Computed values

Compound & Symmetry & Case & Method & Remark & Result & measured \\
\hline
Cu2SiO4 & I-42m, tetragonal & - & DFT-HSE06 & not the ground state & calculated band gap 2.8 eV & - \\
SrAg2ZrSe4 & Cmm2, orthorhombic & same cell size and shape as SrAg2ZrTe4 & DFT-PBE & - & lowest optical phonon at the zone centre (negative if imaginary) 39.59 cm⁻¹ & - \\
orthorhombic SrH2 & - & - & DFT-PBE & - & calculated smallest direct gap 3.864 eV & - \\
In5P2As3 & R3m & - & PBEsol+D3 & - & calculated band gap 0.0 eV & In5P2As3 (alloy, F-43m): band gap = 0.79 eV (film, 77 K, photoluminescence) \\
InGa2As3 & P63mc & - & DFT-PBE & - & shear modulus (Hill average) 32.26 GPa; Young's modulus (Hill average) 80.85 GPa; elastic constant C11 99.25 GPa; elastic constant C12 35.83 GPa; elastic constant C13 24.75 GPa; elastic constant C33 122.8 GPa & - \\
SnSi4C5 & I-4m2 & - & GFN1-xTB (tight binding) & - & bulk modulus 196 GPa & - \\
SnGeSe2 & P4/mmm, tetragonal & - & PET-OMat-S (machine-learned potential) & - & volume 25 Å³/atom & - \\
TaVO5 & P2_1/m, monoclinic & under biaxial strain of +2% in the (100) plane & PW91 & - & calculated smallest direct gap 1.448 eV & - \\